compound & space group & system & experiment & theory & remark & volume [Å³/atom] \\
\hline
TiSiO$_4$ & P2/c & at 8 GPa & - & DFT-PBEsol & - & 9.6 \\
KNaCo$_4$Se$_4$ & C2/m & +0.75% biaxial strain in the (001) plane & - & DFT-PBE & - & 19.4 \\
Co$_3$Ag$_3$Sn$_2$ & Pmm2 & - & - & DFT-PBE & - & 16.5 \\
defect chalcopyrite CdIn$_2$Te$_4$ & - & - & volume = 34.10 Å³/atom (diffraction) & SevenNet-l3i5 (machine-learned potential) & - & 37.4 \\
Y$_2$MnIrPb$_2$ & P-4m2 & - & - & PET-OMat-S (machine-learned potential) & - & 23.8 \\
Na$_3$Sb & Pmm2 & at 4 GPa & Na3Sb (P63/mmc) at ambient pressure: volume = 29.48 Å³/atom (diffraction) & LAK & - & 24.4 \\
α-PbO2-type ZnF$_2$ & - & - & ZnF2 (P42/mnm): volume = 11.56 Å³/atom (293 K, diffraction) & DFT-PBE & - & 12.0 \\
In$_4$Te$_2$SeS & Fmm2 & - & - & DFT-PBEsol & - & 28.3 \\
vacancy-ordered double perovskite Cs$_2$TiCl$_6$ & - & at 4 GPa & Cs2TiCl6 (Fm-3m) at ambient pressure: volume = 29.64 Å³/atom (diffraction) & PET-OMat-S (machine-learned potential) & - & 26.3 \\
LiSrP & P-62m & - & - & PET-OMat-S (machine-learned potential) & - & 22.5 \\
half-Heusler CoMnSb & - & - & - & CHGNet 0.3.0 (machine-learned potential) & - & 16.7 \\
Hf$_3$Zr$_2$N$_5$ & Immm & -4.5% uniaxial strain along [010] & - & DFT-PBEsol & - & 11.2 \\
RbCl & P63/mmc & - & RbCl (Fm-3m): volume = 35.60 Å³/atom (diffraction) & PBE+D3(BJ) & - & 45.1 \\
wolframite-type WMnO₄ & - & +1.5% (100) biaxial strain & unstrained WMnO4 (P2/c): volume = 11.53 Å³/atom (diffraction) & DFT-PBEsol & - & 11.4 \\
ScCrB$_2$ & P6$_3$/mmc & - & - & DFT-PBE & - & 11.6 \\
CsYAl8 & C2/m & - & - & PET-OMAD-S (machine-learned potential) & - & 21.8 \\
Sn$_6$S & P-31c & - & - & GFN1-xTB (tight binding) & - & 20.0 \\
cristobalite-type BPO$_4$ & - & -1% uniaxial strain along [110] & unstrained BPO4 (I-4): volume = 10.38 Å³/atom (diffraction) & DFT-PBE & - & 10.9 \\
Zn$_3$S$_2$Se & I-4m2 & - & - & DFT-PBEsol & - & 20.2 \\
MgSc$_2$C$_2$ & P-6m2 & -0.5% biaxial strain in the (0001) plane & - & DFT-PBE & - & 15.6 \\
VN & F-43m & - & VN (Fm-3m): volume = 8.79 Å³/atom (diffraction) & DFT-PBEsol & - & 10.5 \\
ScSb$_3$STe$_5$ & R3m & - & - & DFT (LDA) & - & 29.1 \\
molybdite (MoO$_3$) & - & +2% uniaxial strain along [100] & unstrained MoO3 (Pnma): volume = 12.69 Å³/atom (diffraction) & DFT (LDA) & - & 12.1 \\
Ge$_2$Sb$_2$Te$_5$ & Cm & +2.4% uniaxial strain along [001] & - & PET-OMat-S (machine-learned potential) & - & 32.8 \\
ScInAl2N4 & P3m1 & - & - & DFT (LDA) & - & 12.3 \\
TaSi$_2$C$_3$ & P3m1 & +0.5% biaxial strain in the (0001) plane & - & PET-OMat-S (machine-learned potential) & - & 11.8 \\
ScInN2 & R-3m & - & - & DFT-PBE & - & 12.2 \\
Ti$_4$VCN$_4$ & Immm & +1.6% biaxial strain in the (001) plane & - & DFT-PBEsol & - & 9.4 \\
cubic Rb$_2$Se & - & - & volume = 42.97 Å³/atom (diffraction) & r2SCAN+D3(BJ)-ATM & - & 42.5 \\
MnFeNi2 & I-4m2 & +1.2% biaxial strain in the (001) plane & - & MEAM (force field) & not the ground state & 11.7 \\
RuPtS4 & Cmmm & at 9 GPa & - & DFT-PBEsol & - & 16.6 \\
MgZnTe$_2$ & P-4m2 & - & - & DFT-PBEsol & - & 30.5 \\